Computed values

We ran PBEsol0 on InAlP2 (space group P-4m2) (-0.5% biaxial strain in the (001) plane) and found that its calculated lowest direct band-gap energy E$_{dir}$ is 3.188 eV. Experimentally, In0.5Al0.5P (zincblende random alloy, F-43m) has a smallest direct gap of 2.6 eV (film, low-temperature optical absorption). We ran AM05 on Ru4Ge3Si (space group R3) (remark: doubtful: the gap is so narrow that the bands may be crossed or inverted) and found that its calculated lowest direct band-gap energy E$_{dir}$ is 0.246 eV. When anti-Ruddlesden–Popper Ca$_{4}$As$_{2}$O (space group I4/mmm) (under uniaxial strain of +1% in the [001] direction) is calculated with PBEsol, the calculated lowest direct band-gap energy E$_{dir}$ is 1.327 eV. When Mo$_{4}$SSe$_{4}$Te$_{3}$ (space group Pm) is calculated with LDA, the calculated lowest direct band-gap energy E$_{dir}$ is 0.758 eV.